First-principles data

PbSi5 (space group Fmm2, No. 42), at 2 GPa
functional: DFT (PBEsol)
volume: 23.4 Å³ per atom

Cs2PuCl6 (dicesium hexachloroplutonate) (space group P-3m1, No. 164)
functional: HISS
remark: doubtful
mean electron mass: 4.44 electron masses

Au2CuGe4 (space group R-3m, No. 166)
functional: DFT (PBEsol)
density of states within about 0.2 eV of the Fermi level: 0.394 states/eV per atom

Sc2GeO5 (space group C2/c)
functional: hybrid DFT (HSE06)
calculated smallest direct gap: 6.191 eV

Ge6SnSe8 (space group R-3), +1.2% shear strain between [1-100] and [0001]
functional: r2SCAN+rVV10
energy relative to the unstrained cell: 0.070 meV/atom
shear stress: 0.074 GPa

Fe6Mn3Ni4Pd2 (space group P-1, No. 2)
functional: PET-OMat-S (machine-learned potential)
lowest optical phonon at the zone centre (negative if imaginary): 67.96 cm⁻¹

BaAgAlF6 (space group P312), at 6 GPa
functional: hybrid DFT (HSE06)
onset of strong absorption (10 per μm): 8.582 eV
reflectance at 589 nm: 3.566 %
refractive index at 589 nm: 1.466
extinction coefficient at 589 nm: 0.000
refractive index at 193 nm: 1.568
extinction coefficient at 193 nm: 0.012

BaPdGa6 (space group P4/mmm), +1% biaxial strain in the (001) plane
functional: DFT (PBEsol)
volume: 20.1 Å³ per atom

Pt3RuSi4Sr2 (space group P-4m2, No. 115)
functional: DFT (r2SCAN)
energy of formation: -0.94 eV per atom

B4Ti3V (space group Cm, No. 8), +0.75% uniaxial strain along [100]
functional: SevenNet-l3i5 (machine-learned potential)
volume: 10.1 Å³ per atom

Co4IrTa (space group F-43m, No. 216)
functional: hybrid DFT (HSE06)
remark: doubtful: it includes the strain energy of another functional's geometry
energy of formation: -0.20 eV per atom

Co2In3Mn (space group P4/mmm, No. 123)
functional: DFT (r2SCAN)
remark: doubtful
volume: 16.2 Å³ per atom

SSe2TeZn4 (space group Cm, No. 8), +2.4% uniaxial strain along [010]
functional: DFT (r2SCAN)
energy relative to the unstrained cell: 3.147 meV/atom
uniaxial stress, positive in tension: 1.815 GPa

Pt2Se5Te3V2 (space group P3m1, No. 156), on the lattice of Ta2Pt2Se5Te3
functional: PBEsol+DMFT
largest lasting moment of a d shell in the paramagnet: 1.597 μB
largest instantaneous moment of a d shell: 2.229 μB
mass enhancement of the quasiparticles: 2.427

Sr4CrFeO6 (space group C2/m), +0.8% uniaxial strain along [001]
functional: vdW-DF2
largest spin moment on one atom: 3.254 μB

Hf2N7Ti3W2 (space group R3m, No. 160)
functional: PET-OMat-S (machine-learned potential)
lowest optical phonon at the zone centre (negative if imaginary): 59.94 cm⁻¹

CoO2Pt (space group R-3m, No. 166), +3% uniaxial strain along [0001]
functional: DFT (r2SCAN)
calculated band gap: 0.00 eV
experimental value: unstrained CoO2Pt (delafossite 3R, R-3m): band gap = 0 eV (metallic, no gap)

Ca2CoPt3 (space group C2/m, No. 12)
functional: DFT (r2SCAN)
bulk modulus: 127 GPa

AuCu2In8Pd (space group I4/mmm, No. 139)
functional: PET-OMat-S (machine-learned potential)
energy of formation: -0.18 eV per atom

K2LaN4Re (space group I-4, No. 82)
functional: hybrid DFT (HSE06)
remark: doubtful: it relaxed to a cell whose proportions differ from the given one's by over 8%
calculated smallest direct gap: 3.154 eV
hole mass (harmonic mean over directions): 2.319 m_e

TaNbC2 (space group P-3m1)
functional: DFT-LDA
remark: doubtful
density of states within about 0.2 eV of the Fermi level: 0.488 states/eV per atom

orthorhombic tridymite (SiO2) (space group C2221), +2% uniaxial strain along [100], other dimensions held
functional: MS-B86bl
mean electron mass: 0.57 electron masses
experimental value: SiO2 (amorphous): electron mass = 0.5 m_e (film, tunnelling effective mass, thermally grown thin oxide, Fowler-Nordheim tunnelling)

Co2Pt (space group Cmcm, No. 63), -1.2% uniaxial strain along [100]
functional: DFT-LDA
energy relative to the unstrained cell: 1.360 meV/atom
uniaxial stress, positive in tension: -2.977 GPa

AlCoIrMn (space group P4/nmm, No. 129), +2.4% uniaxial strain along [001], other dimensions held
functional: DFT (PBEsol)
remark: doubtful
magnetocrystalline anisotropy (positive for an easy axis): 0.333 meV/atom
magnetocrystalline anisotropy per volume (positive for an easy axis): 4.175 MJ/m³